First-principles data

With r2SCAN meta-GGA, we obtain for HfTiSi2 (R-3m) an energy of formation of -0.53 eV per atom.

Calculations on wurtzite InP (P63mc) with PET-OMAD-S (machine-learned potential) yield a volume of 25.4 Å³ per atom. When InP (F-43m) is measured, the volume is 25.41 Å³/atom (diffraction).

With DFT (PBE), we obtain for HfTiV2O8 (C222) ((010) in-plane biaxial strain of -0.5%) a density of states within about 0.4 eV of the Fermi level of 0.417 states/eV per atom, a spin polarisation near the Fermi level of 94.49 % and a largest spin moment on one atom of 0.987 μB.

Calculations on MnReS4 (P-1) (-2.25% strain applied along the [001] axis) with PBE+D3(BJ) yield a lattice constant a of 6.208 Å, a lattice constant b of 6.207 Å, a lattice constant c of 6.190 Å, a density of 6.149 g/cm³, a mean distance to the nearest neighbour of 2.280 Å and a shortest distance from S to its first shell of neighbours of 2.230 Å.

With r2SCAN meta-GGA, we obtain for AgCoTi2F11 (C2/m) a net moment of 0.20 μB per atom.

Calculations on Ga3AlN3Sb (Pmm2) with DFT (PBEsol) yield an energy of formation of -0.48 eV per atom.

Calculations on NiSi2 (Fm-3m) ((111) in-plane biaxial strain of -1.5%) with vdW-DF-C09 yield a volume of 13.1 Å³ per atom. When unstrained NiSi2 (Fm-3m) is measured, the volume is 13.17 Å³/atom (diffraction).

With DFT (PBE), we obtain for Ce4AuZnCu2 (Pmmm) an energy of formation of -0.21 eV per atom.

With WC, we obtain for ReCoCuPb (F-43m) a net moment of 0.63 μB per atom.

With DFT (PBEsol), we obtain for Ti2Ni2AlSb (R3m) (-0.8% biaxial strain in the (0001) plane) a strain normal to the (0001) plane of 0.582 %.

With WC, we obtain for HfN (P63/mmc) (P63/mmc before relaxation) a density of states within about 0.2 eV of the Fermi level of 0.254 states/eV per atom.

Calculations on CaGaN (P4/nmm) (+1.6% biaxial strain in the (001) plane) with LAK yield a calculated band gap of 0.00 eV.

Calculations on cryolite-type Na3ScCl6 ((001) in-plane biaxial strain of -2.4%) with DFT (PBE) yield an energy relative to the unstrained cell of 3.891 meV/atom and a mean in-plane stress, positive in tension of -1.072 GPa.

Calculations on WMoSe2Te2 (P-6m2) with DFT (PBE) (remark: doubtful) yield a mean electron mass of 0.43 electron masses.

With PBE+D3(BJ), we obtain for NaSb2NbO6 (P4mm) (4 GPa) a mean electron mass of 0.56 electron masses.

With HSE06@PBE, we obtain for Hf3Zr2Se10 (P-3m1) ((0001) in-plane biaxial strain of +1%) a calculated band gap of 1.01 eV.

With r2SCAN+rVV10, we obtain for SrBaZr2O6 (P4/mmm) a mean electron mass of 0.51 electron masses.

Calculations on fcc Ir (Fm-3m) with GFN1-xTB (tight binding) yield a shear modulus (Hill average) of 107.4 GPa, a Young's modulus (Hill average) of 276.0 GPa, an elastic constant C11 of 351.4 GPa, an elastic constant C12 of 144.6 GPa, an elastic constant C44 of 110.2 GPa and a Poisson's ratio (Hill average) of 0.285. When Ir (Fm-3m) is measured, the shear modulus is 220 GPa (298 K), the Young's modulus is 517 GPa, the C11 is 580 GPa (fcc, 298 K), the C12 is 249 GPa (fcc), the C44 is 256 GPa (single crystal, 300 K) and the Poisson's ratio is 0.26.

With DFT (PBE), we obtain for Ta3RuCo2Si3 (Pmma) a lattice constant a of 11.20 Å, a lattice constant b of 3.644 Å and a lattice constant c of 6.228 Å.

With HSE06@PBE, we obtain for beta-GaS (P63/mmc) ((0001) in-plane biaxial strain of -0.75%) a calculated band gap of 2.32 eV. Experimentally, unstrained GaS (P63/mmc) has a band gap of 2.5 eV.

With DFT (PBEsol), we obtain for LiMnSnO4 (Pmc21) (without spin polarization) (remark: doubtful) an energy relative to the ferromagnetic start of 936.4 meV per Mn atom.

With MACE-MPA-0 (machine-learned potential), we obtain for hexagonal La2O2S (P-3m1) ((0001) in-plane biaxial strain of +1.5%, no out-of-plane cell relaxation) an energy relative to the unstrained cell of 5.812 meV/atom and a mean in-plane stress, positive in tension of 2.981 GPa.

Calculations on a sheet of ZrSeS (on the lattice of SnSeS) with DFT (PBEsol) (remark: doubtful) yield an electron affinity of 5.24 eV.

With WC, we obtain for ZrMoN2 (P-3m1) (remark: doubtful) a density of states within about 0.2 eV of the Fermi level of 0.322 states/eV per atom and a mean Fermi velocity of 3.480 10⁵ m/s.

Calculations on AlGaHfMoO8 (Cm) (+1.2% biaxial strain in the (010) plane) with vdW-DF-C09 (remark: doubtful) yield a mean electron mass of 2.19 electron masses.

With r2SCAN meta-GGA, we obtain for Ga3PAs2 (Imm2) a volume of 21.9 Å³ per atom.

With LAK, we obtain for TaSiC2 (P3m1) a density of states within about 0.4 eV of the Fermi level of 0.266 states/eV per atom.

With DFT (PBEsol), we obtain for Ga2PSb (R3m) a volume of 24.2 Å³ per atom.

Calculations on WMoTe4 (Pmma) (+0.5% strain applied along the [001] axis) with PBE0@PBE yield a calculated smallest direct gap of 1.938 eV.

Calculations on ZrTiO4 (Cmmm) ((100) in-plane biaxial strain of -1.6%) with DFT-LDA yield a volume of 11.0 Å³ per atom.

With RPBE, we obtain for TiWCu2 (Pmm2) a calculated band gap of 0.00 eV.

Calculations on AgInO2 (P3m1) with MACE-MPA-0 (machine-learned potential) yield a lowest optical phonon at the zone centre (negative if imaginary) of 33.95 cm⁻¹.